Computed values

## TiGeO4 (Cmmm), on the lattice of SnGeO4
rigid-ion Morse (force field) results
arithmetic mean of the Voigt and Reuss shear moduli: 110.7 GPa
E_VRH: 275.1 GPa
Poisson's ratio ν_H in the Hill approximation: 0.243
longitudinal wave velocity of the polycrystalline aggregate: 8.241 km/s
S-wave velocity of the polycrystalline material: 4.801 km/s
Debye temperature from elastic constants: 721.0 K

## trigonal Ba2ZrVS6 (barium zirconium vanadium sulfide) (P-3m1)
DFT (r2SCAN) results
net spin moment: 0.0 μB/atom

## tetragonal Fe-Pt-Ni compound FePt2Ni5 (P4/mmm)
DFT (LDA) results
net spin moment: 0.8 μB/atom

## MoS2 (molybdenum disulfide), nanosheet, isotropic in-plane strain of +2%
DFT (PBE) results
lowest q = 0 optical phonon frequency ν_opt (minus sign if imaginary): 269.8 cm^-1

## trigonal SnO2 (tin dioxide) (P3_221)
PBEsol0 results
calculated electronic band gap: 4.1 eV
observed: SnO2 (rutile, P42/mnm): band gap 3.8 eV (powder, UV-vis-NIR diffuse reflectance)

## hexagonal TaP (tantalum phosphide) (P-6m2), using the MoP cell parameters
DFT (PBE) results
density of states within about 0.2 eV of the Fermi energy: 0.149 states/eV per atom

## cubic AsTe (Fm-3m)
MACE-MPA-0 (machine-learned potential) results
formation enthalpy: 0.1 eV/atom

## HgZn2SeTe2 (P3m1), -2.4% biaxial strain in the (0001) plane
Stillinger-Weber (force field) results
remark: without LO-TO splitting
highest Γ-point phonon frequency: 314 cm^-1